DFT results

At the DFT-PBE level, Pb3PtS8 (R-3m) shows a cell volume per atom of 26.3 Å3/atom.

According to TPSS, IrGe (Pnma) ((001) biaxial strain, ε = -1%) has a cell volume per atom of 15.5 Å3/atom. Experiment gives unstrained IrGe (Pnma) a volume of 15.37 Å³/atom (diffraction).

According to DFT-PBEsol, AuCu3-type ScIn3 (Pm-3m) ((001) biaxial strain, ε = +1%) has a cell volume per atom of 22.3 Å3/atom. Experiment gives unstrained ScIn3 (Pm-3m) a volume of 22.18 Å³/atom (diffraction).

At the optB86b-vdW level, Mn (Im-3m) (remark: not the ground state) shows a cell volume per atom of 10.6 Å3/atom. Experiment gives Mn (I-43m) a volume of 12.20 Å³/atom (diffraction).